First-principles data

crystal & symmetry & case & theory & remark & atomic volume [Å^3/atom] & expt. \\
\hline
GeSi$_{2}$ & I$\bar{4}$m2 & biaxial ε$_{∥}$ = +0.5%, (001) plane & LDA & - & 21 & - \\
GeMgSeTe & P$\bar{6}$m2 & - & rev-vdW-DF2 & - & 34 & - \\
MnCo3 & Pm-3m & - & LDA & - & 10 & - \\
Zr2CdP2 & P4mm & at 10 GPa & PBEsol & - & 21 & - \\
Nb$_{2}$WGe$_{6}$ & C222 & - & LDA & - & 15 & - \\
Li3SrGaTe4 & P-43m & - & PBE & - & 32 & - \\
pyrochlore Y$_{2}$Mn$_{2}$O$_{7}$ & - & biaxial ε$_{∥}$ = -0.75%, (001) plane & PBEsol & - & 11 & unstrained Y2Mn2O7 (Fd-3m): volume 11.03 Å³/atom (diffraction) \\
InGa5P3As3 & Pm & -1.5% uniaxial strain along [100] & PBEsol & - & 22 & - \\
Ni$_{2}$GeSi & Pmn2$_{1}$ & biaxial ε$_{∥}$ = -2%, (010) plane & vdW-DF-C09 & - & 13 & - \\
SnPbO2 & Cm & - & LDA & - & 17 & - \\
dhcp Al & P63/mmc & - & CHGNet 0.3.0 (machine-learned potential) & - & 17 & Al (Fm-3m): volume 16.41 Å³/atom (diffraction) \\
CuAu-ordered AlGaAs$_{2}$ & P$\bar{4}$m2 & - & PET-OMat-S (machine-learned potential) & - & 24 & - \\
YAl2N3 & P-3m1 & - & PET-OMAD-S (machine-learned potential) & - & 10 & - \\
TiO$_{2}$ & P3$_{2}$21 & - & PBE & - & 20 & TiO2 (P42/mnm): volume 10.38 Å³/atom (diffraction) \\
paraelectric LiNbO$_{3}$ & R$\bar{3}$c & biaxial ε$_{∥}$ = +3%, (0001) plane & PET-OMAD-S (machine-learned potential) & - & 11 & unstrained LiNbO3 (R-3c): volume 10.29 Å³/atom (diffraction) \\
HfMoN$_{2}$ & P$\bar{3}$m1 & biaxial ε$_{∥}$ = +1.6%, (11$\bar{2}$0) plane & SevenNet-l3i5 (machine-learned potential) & - & 11 & - \\
PbGe$_{7}$ & P3m1 & - & PBE & - & 26 & - \\
CaGa$_{2}$ & Fd$\bar{3}$m & - & AM05 & - & 20 & - \\
B2 PtMn & - & - & MACE-MPA-0 (machine-learned potential) & not the ground state & 15 & PtMn (P4/mmm): volume 13.79 Å³/atom (diffraction) \\
Sc$_{2}$GeSiO$_{7}$ & Cm & biaxial ε$_{∥}$ = +3%, (001) plane & MACE-MPA-0+D3(BJ) (machine-learned potential) & - & 12 & - \\
Nb$_{2}$S$_{5}$ & C2/m & - & SevenNet-l3i5 (machine-learned potential) & - & 26 & - \\
YP & Fm$\bar{3}$m & - & PBE & - & 23 & volume 22.57 Å³/atom (diffraction) \\
ZrTi3Si4 & Pm & -1% biaxial strain in the (001) plane & r²SCAN & - & 15 & - \\
ScAu$_{2}$ & I4/mmm & - & PBEsol & - & 18 & - \\